Computed values

According to r2SCAN meta-GGA, VZn$_3$Ga$_3$ in R$\bar{3}$m, No. 166 has an atomic volume of 16 Å3/atom.
At the DFT (PBEsol) level, Mo5OsGaSi in P4mm shows an atomic volume of 15 Å3/atom.
According to r2SCAN meta-GGA, magnesium ferrite (MgFe$_2$O$_4$) in P2/c, No. 13 has an atomic volume of 10 Å3/atom. Experimentally, MgFe2O4 (P4122) has a volume of 9.98 Å³/atom (diffraction).
According to r2SCAN+rVV10, Ba$_3$HgTe$_3$ in P4/nmm, No. 129 has an atomic volume of 40 Å3/atom.
According to r2SCAN+rVV10, AlTe in P63/mmc has an atomic volume of 31 Å3/atom.
At the r2SCAN+rVV10 level, K$_3$Mg$_3$SbAs$_2$ in Cmme, No. 67 shows an atomic volume of 28 Å3/atom.
At the HSE06 hybrid DFT level, Sm$_2$MgZrO$_6$ in P2$_1$/c, No. 14 shows an atomic volume of 13 Å3/atom.
According to HSE06+D3, KMgAs in P4/nmm, No. 129 has an atomic volume of 25 Å3/atom.